crystal; space group; system; theory; remark; result; observed
CsCu2Cl3; No. 63; -; SevenNet-0 (machine-learned potential); -; average volume per atom 27 Å3/atom; volume 26.35 Å³/atom (diffraction)
PbHg2SeTe2; No. 44; -; PET-OMAD-S (machine-learned potential); -; average volume per atom 36 Å3/atom; -
Bh CoPt; No. 187; -; EAM (force field); without LO-TO splitting; highest-frequency Γ mode without LO–TO splitting 269 cm-1; -
Cd3Al2SnO8; No. 8; -; HSE03; -; theoretical band gap 2.2 eV; -
Mn3S2Se; No. 119; (001)-plane biaxial strain: -2.4%; LDA; not the ground state; theoretical band gap 0.0 eV; -
CsYCoF6; No. 11; -; PBE+U; -; average volume per atom 17 Å3/atom; -
YScGa2O6; No. 146; with the lattice vectors of YScAl2O6; PBEsol; -; electron effective mass 0.41 m_e; -
SbPbPO6; No. 149; -; PBE; -; electron effective mass 0.39 m_e; -
Ag3As; Pmm2; -1% biaxial strain in the (001) plane; r²SCAN; -; average volume per atom 18 Å3/atom; -
Ta2TiMoO8; No. 44; -; PBE; -; theoretical band gap 0.0 eV; -
KPbCO3F; P-6m2; -; PBE; -; m_h* (harmonic average over directions) 0.728 m_e; -
V3Ni2Si3; No. 63; -; PBE; -; average volume per atom 13 Å3/atom; -
AlTaRuCo5; No. 25; -; MACE-MPA-0 (machine-learned potential); -; average volume per atom 12 Å3/atom; -
Mg2CdCaSe4; No. 8; (001) plane strained biaxially by +3%, remaining dimensions unchanged; GLLB-SC; -; m_h* (harmonic average over directions) 0.922 m_e; -
VN (vanadium(III) nitride); No. 186; at a pressure of 8 GPa; PBE; -; lowest optical phonon frequency at Γ (imaginary shown as negative) 103.0 cm-1; -
Cd2SSe; No. 8; ordered Cm structure with 56% unlike-atom pairs; r²SCAN; -; enthalpy of formation -0.8 eV per atom; -
Bi6TeSe5; No. 156; -; PBE+D3(BJ); -; theoretical band gap 0.0 eV; -
Tc2Al; I4/mmm; -2.25% uniaxial strain along [001], other dimensions held; PET-OMAD-S (machine-learned potential); -; lowest optical phonon frequency at Γ (imaginary shown as negative) 274.2 cm-1; -
ZnHgI4; P-4m2; -; LDA; -; theoretical E_g^dir 1.310 eV; -
AlB2N3; No. 42; at a pressure of 3 GPa; r2SCAN+rVV10; without LO-TO splitting; highest-frequency Γ mode without LO–TO splitting 1242 cm-1; -
Pb2CuO2Br; No. 166; -; PBEsol; -; average volume per atom 22 Å3/atom; -
GeSnSSe; R3m; -1% biaxial strain in the (0001) plane; HSE06; doubtful: the step to a band edge, which was taken from another method's bands, may not hold here; theoretical E_g^dir 0.565 eV; -
B20 cobalt monogermanide; -; -; r²SCAN; -; average volume per atom 12 Å3/atom; -
B2NP; No. 187; at a pressure of 1 GPa; PBE+D3(BJ); -; m_h* (harmonic average over directions) 0.100 m_e; -
rock-salt SiC; Fm-3m; -; PBEsol; -; "density of states N(E) averaged over approximately E_F ± 0.2 eV 0.139 states/eV per atom; energy difference ΔE with respect to the zincblende phase 655.9 meV/atom"; -
InCuO; No. 12; -; PBE; -; enthalpy of formation -0.4 eV per atom; -
AlInSb2; P-4m2; +1.5% uniaxial strain along [001], other dimensions held; PET-OMAD-S (machine-learned potential); -; lowest optical phonon frequency at Γ (imaginary shown as negative) 54.80 cm-1; -
WSeO6; No. 123; -; PBEsol; -; density of states N(E) averaged over approximately E_F ± 0.2 eV 0.464 states/eV per atom; -
SrCr2As2; No. 139; +3.6% strain along [001], no Poisson relaxation; PBE; -; "density of states N(E) averaged over approximately E_F ± 0.2 eV 0.680 states/eV per atom; maximum spin magnetic moment on a single atom 2.548 μB; strain energy per atom 6.373 meV/atom; uniaxial stress (tension positive) 2.867 GPa"; SrCr2As2 (I4/mmm): ordered moment 1.9 μB (for Cr, give or take 0.1, at 12 K, by neutron diffraction, on a polycrystal)
InGaAl2Sb4; Pm; -; PBE; -; average volume per atom 32 Å3/atom; -
GaB2P3; No. 36; (100)-plane biaxial strain: +1.2%; PBE+D3(BJ); -; average volume per atom 15 Å3/atom; -
Sb2Te3; Pnma; -1.2% uniaxial strain along [001]; PBE+D3(BJ); -; average volume per atom 32 Å3/atom; unstrained Sb2Te3 (R-3m): volume 31.97 Å³/atom (302 K, diffraction)